First-principles data

Q: What does r2SCAN+rVV10 give for VSiAs [Pnma]?
A: The enthalpy of formation is -0.4 eV per atom.

Task: estimate the DFT (r2SCAN) result for Ag2Zn2O5 [P42mc].
Answer: enthalpy of formation -0.6 eV per atom

Task: estimate the hybrid DFT (HSE06) result for tetragonal NiLiO2 [I4_1/a].
Answer: enthalpy of formation -1.5 eV per atom
In the lab, NiLiO2 (R-3m) shows a formation enthalpy of -593.2 kJ/mol (powder, 298 K, high-temperature oxide melt drop solution calorimetry).

Q: What does DFT (r2SCAN) give for tetragonal Ga4RhCo2 [I4/mmm]?
A: The enthalpy of formation is -0.3 eV per atom.

Task: estimate the DFT (r2SCAN) result for hexagonal MnTi3Zr3Sb2 [P-62m].
Answer: enthalpy of formation -0.5 eV per atom

Task: estimate the DFT (r2SCAN) result for tetragonal BiLiO2 [P4/nmm].
Answer: enthalpy of formation -1.3 eV per atom

Task: estimate the DFT (r2SCAN) result for monoclinic Au2ThP2 [C2/m].
Answer: enthalpy of formation -0.7 eV per atom

Q: What does DFT (r2SCAN) give for PdGa2O5 [Pnnm]?
A: The enthalpy of formation is -1.4 eV per atom.

Q: What does r2SCAN+rVV10 give for monoclinic AlSi2Bi [Pm]?
A: The enthalpy of formation is 0.1 eV per atom.

Task: estimate the r2SCAN+rVV10 result for monoclinic NbTaGe2As6 [C2/m].
Answer: enthalpy of formation -0.3 eV per atom

Task: estimate the DFT (r2SCAN) result for tetragonal Sc2SrO2 [I4/mmm].
Answer: enthalpy of formation -2.5 eV per atom

Task: estimate the r2SCAN+rVV10 result for tetradymite (Bi2Te2S) (non-spin-polarized).
Answer: enthalpy of formation -0.3 eV per atom

Task: estimate the DFT (r2SCAN) result for monoclinic BiYSr2Se5 [C2/m].
Answer: enthalpy of formation -1.8 eV per atom

Task: estimate the r2SCAN+rVV10 result for cubic CuSe [F-43m].
Answer: enthalpy of formation -0.2 eV per atom
Experiment gives CuSe (P63/mmc) a formation enthalpy of -39.5 kJ/mol (298 K).

Task: estimate the DFT (r2SCAN) result for orthorhombic NiCo3Cr6Si2C2 [Ima2].
Answer: enthalpy of formation -0.2 eV per atom

Q: What does rev-vdW-DF2 give for rhombohedral Sr2Sb2Te3 [R-3m]?
A: The enthalpy of formation is -0.9 eV per atom.

Task: estimate the DFT (r2SCAN) result for triclinic Sn5Zn3Ir2 [P1].
Answer: enthalpy of formation 0.0 eV per atom

Task: estimate the DFT (r2SCAN) result for orthorhombic CuWSi [Pnma].
Answer: enthalpy of formation 0.0 eV per atom

Q: What does DFT (r2SCAN) give for Zn2RhIr3S8 [P-43m]?
A: The enthalpy of formation is -0.7 eV per atom.

Q: What does r2SCAN+rVV10 give for trigonal Ga2BeTe2 [P3m1]?
A: The enthalpy of formation is -0.3 eV per atom.

Task: estimate the r2SCAN+rVV10 result for orthorhombic GeIr2O7 [C222_1].
Answer: enthalpy of formation -1.1 eV per atom

Q: What does r2SCAN+rVV10 give for monoclinic AlPtBiSe4 [C2/m]?
A: The enthalpy of formation is -0.5 eV per atom.

Task: estimate the DFT (r2SCAN) result for NaNbO3 [C2/c].
Answer: enthalpy of formation -2.6 eV per atom
Experiment gives NaNbO3 (orthorhombic perovskite, Pbcm) a formation enthalpy of -1299 kJ/mol (powder, 298 K, oxide melt solution calorimetry with thermochemical cycle).

Q: What does DFT (r2SCAN) give for monoclinic Pt3NiCoMo2 [Cm]?
A: The enthalpy of formation is -0.2 eV per atom.

Task: estimate the DFT (r2SCAN) result for Sr2Mg3S5 [Pmn21].
Answer: enthalpy of formation -1.9 eV per atom

Task: estimate the r2SCAN+rVV10 result for tetragonal PtNiS2 [P4_2/m].
Answer: enthalpy of formation -0.5 eV per atom

Task: estimate the DFT (r2SCAN) result for CuInCr4S8 [F-43m].
Answer: enthalpy of formation -1.0 eV per atom

Q: What does DFT (r2SCAN) give for monoclinic Al2CaO4 [P2_1/m]?
A: The enthalpy of formation is -3.3 eV per atom.
Experimentally, Al2CaO4 (orthorhombic) has a formation enthalpy of -2326 kJ/mol.

Q: What does DFT-PBEsol give for cubic GaNi [P2_13]?
A: The enthalpy of formation is -0.4 eV per atom.
Experimentally, GaNi (Pm-3m) has a formation enthalpy of -89.81 kJ/mol (powder, 298 K, direct synthesis calorimetry).

Task: estimate the DFT (r2SCAN) result for tetragonal Be32V2Ta7Mg2C26 [P4/mmm].
Answer: enthalpy of formation -0.3 eV per atom

Q: What does r2SCAN+rVV10 give for Zn5Te3Se2 [P-4m2]?
A: The enthalpy of formation is -0.6 eV per atom.

Task: estimate the DFT (r2SCAN) result for SrGePN3 [P21].
Answer: enthalpy of formation -0.8 eV per atom